DFT results

Calculations on tetragonal KCsCl2 [P4/mmm] with rSCAN (remark: doubtful: it includes the strain energy of another functional's geometry) yield an energy of mixing from KCl and CsCl in the Fm-3m structure of 47.06 meV/atom.
Calculations on a two-dimensional crystal of rhombohedral CdPTe3 [R-3] (1L) with GGA-PBE yield a calculated smallest direct gap of 0.734 eV.
Calculations on an orthorhombic AlGa3Ni2La2(100) slab [Cmmm] (4.2 Å thick) with GGA-PBE yield a density of states within about 0.2 eV of the Fermi level of 1.121 states/eV per atom.
Calculations on a neutral Cd-on-Te antisite defect (CdTe) (next to 3 Mg and 1 Zn) in trigonal ZnCdMgTe3 [P3m1] (vs. pure elements, 24 atoms/cell) with GGA-PBE yield a defect formation energy of 3.74 eV.
Calculations on a neutral Mg vacancy in wurtzite MgO [P63mc] (under +2.25% of biaxial strain in the (0001) plane, 36-atom cell) with GGA-PBE yield a net spin moment of the cell of 2 μB and a largest spin moment on one atom of 0.357 μB.
With PET-OMAD-S (machine-learned potential), we obtain for TiTaSiGe [Pmm2] a shear modulus (Hill average) of 73.06 GPa and a Young's modulus (Hill average) of 189.8 GPa.
With GGA-PBE, we obtain for hexagonal Pt2Si3 [P63/mmc] a volume of 16.3 Å³ per atom.
With PET-OMAD-S (machine-learned potential), we obtain for a B2 AuY(110) slab (10.2 Å thick) a surface energy of 0.93 J/m².
Calculations on a tetragonal Bi2O2Se(101) slab [I4/mmm] (11.1 Å thick) with GGA-PBEsol yield a mean distance to the nearest neighbour of 2.349 Å, a distance between the film's outermost nuclei of 9.604 Å and a shortest distance between two atoms of 2.155 Å.
Calculations on a rhombohedral AlNi(10-10) slab [R-3m] (5.5 Å thick) with GGA-PBEsol yield a density of states within about 0.2 eV of the Fermi level of 0.716 states/eV per atom.
Calculations on triclinic Sn2Zn4SiGeN8 [P1] with GLLB-SC yield a hole mass (harmonic mean over directions) of 0.508 m_e.
With GGA-PBE, we obtain for a zinc-blende SnC(110) slab [F-43m] (slab thickness 5.4 Å, H-passivated) an electron affinity of 2.34 eV.
Calculations on an orthorhombic In3P2As(010) slab [Imm2] (18.9 Å thick) with r2SCAN meta-GGA yield a surface energy of 0.72 J/m².
Calculations on a neutral F monovacancy (VF) (site 1 of 2) in tetragonal TiLi2F6 [P42/mnm] (vs. pure elements, 36 atoms/cell) with r2SCAN meta-GGA (remark: doubtful: it includes the strain energy of another functional's geometry) yield a defect formation energy of 5.21 eV.
Calculations on a two-dimensional crystal of trigonal Si3H [P-3m1] (thickness of 2 layers) with HSE06@PBE yield a calculated smallest direct gap of 2.082 eV.
Calculations on Ni substituting for Fe in FeSb3 [Im-3] (1 in 8) with GGA-PBEsol (remark: doubtful) yield a density of states within about 0.4 eV of the Fermi level of 0.640 states/eV per atom, a spin polarisation near the Fermi level of -52.76 % and a net spin moment of the cell of 5.331 μB.
With PET-OMat-S+D3(BJ) (machine-learned potential), we obtain for a two-dimensional crystal of trigonal InScSe3 [P3m1] (1L) an energy of formation of -1.01 eV per atom.
Calculations on tetragonal Al4CuRh [I422] with GGA-PBEsol (remark: doubtful) yield a density of states within about 0.2 eV of the Fermi level of 0.375 states/eV per atom.
With GGA-PBEsol, we obtain for rhombohedral Ru4Te5Se3 [R3] an energy of formation of -0.38 eV per atom.
With PBEsol+D3, we obtain for rhombohedral ZnMg3S4 [R-3m] (remark: doubtful: it includes the strain energy of another functional's geometry) an energy of formation of -1.41 eV per atom.
Calculations on the (11-20) surface of TaPbSe2 [P-6m2] (5.2 Å film) with PET-OMAD-S (machine-learned potential) yield a surface energy of 0.91 J/m².
Calculations on a Mg substitutional on Si (MgSi) (site 1 of 8) in monoclinic Ge2Si4C [Cm] (1-in-16 replacement) with GGA-PBE yield a density of states within about 0.4 eV of the Fermi level of 0.118 states/eV per atom.
With GGA-PBEsol, we obtain for a rutile GeO2(100) slab (11.1 Å thick) a surface energy of 1.06 J/m².
Calculations on an alpha-quartz SiO2(0001) slab [P3221] (5.4 Å thick) with HSE06@PBE yield a calculated smallest direct gap of 5.519 eV. In experiments on bulk SiO2 (P42/mnm), the optical gap is 8.75 eV (single crystal, 290 K, optical absorption threshold).
With HSE06 hybrid DFT, we obtain for a hexagonal Sn2KAsBr2(11-20) slab [P-6m2] (6.3 Å thick) a calculated smallest direct gap of 0.739 eV.
With PET-OMat-S (machine-learned potential), we obtain for orthorhombic Sn8AuPd [C222] an energy of formation of -0.17 eV per atom.
Calculations on a Bi substitutional on Nb (BiNb) (site 1 of 2) in orthorhombic MoWNb2S8 [Pmm2] (12.5% Bi doping) with r2SCAN+D3(BJ) yield a lattice constant a of 3.272 Å, a lattice constant b of 12.19 Å, a lattice constant c of 5.727 Å, a mean distance from the doped site to its 6 nearest neighbours of 2.685 Å and a change in volume per atom of 2.009 %.
With r2SCAN meta-GGA, we obtain for hexagonal Ga5Ba [P6/mmm] a volume of 22.3 Å³ per atom.
With GGA-PBE, we obtain for a trigonal Cd2HgS2Se(11-20) slab [P3m1] (8.5 Å thick) a surface energy of 0.24 J/m².
With r2SCAN+rVV10, we obtain for a neutral Si monovacancy (VSi) in rhombohedral C4Si [R-3m] (supercell of 70 atoms) a calculated widest gap near the Fermi level of 1.119 eV and a calculated gap between filled and empty levels of 0.065 eV.
With PBE+D3(BJ), we obtain for a two-dimensional crystal of trigonal GaInSe2 [P-3m1] (thickness of 2 layers) a cleavage energy of 0.29 J/m².
With DFT-LDA, we obtain for a rhombohedral PtCo(11-20) slab [R-3m] (5.3 Å thick) a net moment of 1.13 μB per atom.